Simulation summary

formula, space group, system, experiment, theory, remark, result
VSn₂Se₆, "P-3m1, trigonal", +1.12% shear strain between [1-100] and [0001], -, PBE+D3(BJ), -, mean nearest-neighbour distance 2.653 angstrom; shortest Se–neighbor distance in the first coordination shell 2.556 angstrom; distance from selenium to the furthest atom in its first coordination sphere 2.707 angstrom
one-dimensional long-period superstructure PdCu3, P4/mmm, -, PdCu3 (P4mm): volume 12.61 Å³/atom (diffraction), PBE, -, volume 12.9 Å³ per atom
MoVTe₄, "P-6m2, hexagonal", -, -, LDA, -, net magnetization 0.13 μB/atom
PtNi₃Ge₄, "Pmc2₁, orthorhombic", +1.5% uniaxial strain along [100], -, LDA, -, calculated VBM–CBM gap 0.00 eV
PbFe₂SnO₆, "R3, rhombohedral", -, -, HSE03, -, calculated lowest direct bandgap 2.137 eV; largest on-site spin moment 4.141 μB
TaNbTiN3, P-6m2, -, -, PBE, -, volume 10.4 Å³ per atom
MgTiInC, P-6m2, on the lattice of MgZrInC, -, r2SCAN, -, DOS near E_F (about ±0.2 eV) 0.338 states/eV per atom
Tl₉Sb₂AsS₉, "P3m1, trigonal", -, -, RPBE, doubtful, directionally averaged hole effective mass (harmonic mean) 0.540 m₀
MgSnO₂I₂, "Pmm2, orthorhombic", -, -, LDA, -, DOS near E_F (about ±0.2 eV) 0.211 states/eV per atom
KCrSe₂, "R3m, rhombohedral", -, "KCrSe2 (R-3m): saturation moment per atom 0.6825 μB (in a saturating field, 2 K, vibrating-sample magnetometry)", PBEsol, -, net magnetization 0.75 μB/atom
Nb₂W₃C₂N₃, "Pm, monoclinic", +2% biaxial strain in the (010) plane, -, PET-OMat-S (machine-learned potential), -, volume 11.1 Å³ per atom
TaNb₃As₂Sb₂, "Pmm2, orthorhombic", -, -, HSEsol, -, calculated VBM–CBM gap 0.00 eV
InAl₂Sb₃, "P3m1, trigonal", +0.5% uniaxial strain along [0001], -, GW (G0W0@PBE), -, calculated lowest direct bandgap 1.227 eV
Cd4P6ICl, C2, +1.6% biaxial strain in the (010) plane, -, r2SCAN, -, a-axis length 8.322 angstrom; b-axis lattice constant 9.106 angstrom; cell parameter along the c axis 7.687 angstrom; mass per unit volume 4.618 g/cm3; mean nearest-neighbour distance 2.441 angstrom; shortest P–neighbor distance in the first coordination shell 2.190 angstrom
Au₃Ag₅Sn₈, "Pm, monoclinic", -, -, PBEsol, -, volume 22.5 Å³ per atom
Al₄P₃As, "Amm2, orthorhombic", -, -, PBE, -, directionally averaged hole effective mass (harmonic mean) 0.315 m₀
Pt2PdIrSi4, Pm, -, -, revTPSS, doubtful: it includes the strain energy of another functional's geometry, E_form -0.71 eV/atom
Mg₂ScNbO₆, "P4/mmm, tetragonal", -, -, MACE-MPA-0 (machine-learned potential), -, volume 12.9 Å³ per atom
LiGaSiO₄, "C2/m, monoclinic", at 8 GPa, -, PBEsol, without LO-TO splitting, highest-frequency Γ mode without LO–TO splitting 1010 cm^-1
Mn₆PtNiN₂, "P4/mmm, tetragonal", -, -, LDA, -, volume 9.8 Å³ per atom
ZrSn3O8, P2, -, -, PBE, -, mass per unit volume 6.394 g/cm3; mean nearest-neighbour distance 2.061 angstrom; a-axis length 4.872 angstrom; b-axis lattice constant 5.801 angstrom; cell parameter along the c axis 5.288 angstrom; cell angle beta (conventional cell) 91.04 °
SnP, "I4mm, tetragonal", -2% biaxial strain in the (001) plane, -, PET-MAD-S 1.6 (machine-learned potential), -, volume 21.7 Å³ per atom
rutile MgF₂, -, started as rutile, volume 10.87 Å³/atom (diffraction), TPSS, -, volume 11.1 Å³ per atom
W₄S₃Se₅, "P3m1, trigonal", +1% biaxial strain in the (0001) plane, -, LDA, -, directionally averaged hole effective mass (harmonic mean) 0.759 m₀
InSc2N3, Immm, on the lattice of BiSc2N3, -, PBE, -, calculated lowest direct bandgap 1.305 eV
FeCoNi₂Si₈, "P4mm, tetragonal", -, -, PET-OMat-S (machine-learned potential), -, E_form -0.38 eV/atom
ZrTiSi₂, "Pmmn, orthorhombic", -, -, optB88-vdW, -, DOS near E_F (about ±0.2 eV) 0.433 states/eV per atom
SiGe3C4, P-43m, -, -, PBE0@PBE, -, calculated VBM–CBM gap 3.13 eV
Bi3Sb5, R3m, -, -, PBE, -, volume 33.9 Å³ per atom
SrCeO3, P3m1, -, -, PBE, -, "min. optical phonon freq. at Γ (imag. as negative) 107.2 cm^-1; orientationally averaged electronic relative permittivity ε_r,∞ 5.718; long-wavelength refractive index n_∞ averaged over polarisation directions 2.391"
CuBiF₄, "R-3m, rhombohedral", at 7.5 GPa, -, HSE03, -, calculated VBM–CBM gap 2.26 eV
Ga3Al2InN3P3, P31m, -, -, PBE, -, a-axis length 6.175 angstrom; cell parameter along the c axis 5.921 angstrom; mass per unit volume 4.356 g/cm3; mean nearest-neighbour distance 2.098 angstrom; shortest N–neighbor distance in the first coordination shell 1.991 angstrom; distance from nitrogen to the furthest atom in its first coordination sphere 2.005 angstrom